With r2SCAN meta-GGA, we obtain for MoWC2 [P-6m2] (on the lattice of NbMoC2) a bulk modulus of 306 GPa. When Mo0.5W0.5C (alloy, P-6m2) is measured, the bulk modulus is 399.9 GPa (in situ high-pressure XRD).
With PET-OMat-S (machine-learned potential), we obtain for Zr4Ru8SnGe3 [Pm-3m] a bulk modulus of 199 GPa.
With DFT-LDA, we obtain for 2H-WSSe [P63mc] a bulk modulus of 68 GPa.
Calculations on CdHgSe2 [P4/mmm] (cell parameters taken from CdHgS2) with DFT-LDA yield a bulk modulus of 147 GPa.
Calculations on NbSi7C8 [P3m1] with PET-OMat-S (machine-learned potential) yield a bulk modulus of 202 GPa.
Calculations on copper selenophosphate (Cu3PSe4) [I-42m] with vdW-DF yield a bulk modulus of 51 GPa.
Calculations on LiScBi2O6 [R3] with SevenNet-0 (machine-learned potential) yield a bulk modulus of 58 GPa.
With MACE-MPA-0 (machine-learned potential), we obtain for MoFe4Au [F-43m] a bulk modulus of 190 GPa.
Calculations on LaY4 [R-3m] with PET-OMat-S (machine-learned potential) yield a bulk modulus of 34 GPa.
Calculations on Sc4HfTaCo6 [I4/mmm] with r2SCAN meta-GGA yield a bulk modulus of 126 GPa.
With DFT (PBEsol), we obtain for MnReB8 [P2/m] (cell parameters taken from MnFeB8) a bulk modulus of 406 GPa.
With MACE-MPA-0 (machine-learned potential), we obtain for Hf3Zr2N4 [C2/m] a bulk modulus of 209 GPa.
With PET-OMat-S (machine-learned potential), we obtain for TiRuPd2Si5 [P3m1] a bulk modulus of 147 GPa.
With PET-MAD-S 1.6+D3(BJ) (machine-learned potential), we obtain for Fr2HfH6 [P-3m1] a bulk modulus of 13 GPa.
Calculations on WTi4 [C2/m] with DFT (PBEsol) yield a bulk modulus of 135 GPa.
With MACE-MPA-0 (machine-learned potential), we obtain for FeCoNi4 [C2/m] a bulk modulus of 198 GPa.
With PET-OMat-S (machine-learned potential), we obtain for BaIrCu2 [R-3m] (cell parameters taken from BaNiCu2) a bulk modulus of 81 GPa.
Calculations on BaEuAg2Cu2Ge4 [C222] with SevenNet-0 (machine-learned potential) yield a bulk modulus of 64 GPa.
With r2SCAN meta-GGA, we obtain for Cd2Sn3O8 [C2/m] a bulk modulus of 118 GPa.
Calculations on Pd4Ni [I4/mmm] with EAM (force field) yield a bulk modulus of 179 GPa.
Calculations on SrCaV2O7 [C2] with PET-OMAD-S (machine-learned potential) yield a bulk modulus of 68 GPa.
With PET-OMat-S (machine-learned potential), we obtain for CaAu5 [P6/mmm] a bulk modulus of 93 GPa.
Calculations on Hf3Sn [Pm-3n] (cell parameters taken from Nb3Sn) with PET-MAD-S 1.6 (machine-learned potential) yield a bulk modulus of 172 GPa.
Calculations on WPt7 [I4/mmm] with EAM (force field) yield a bulk modulus of 242 GPa.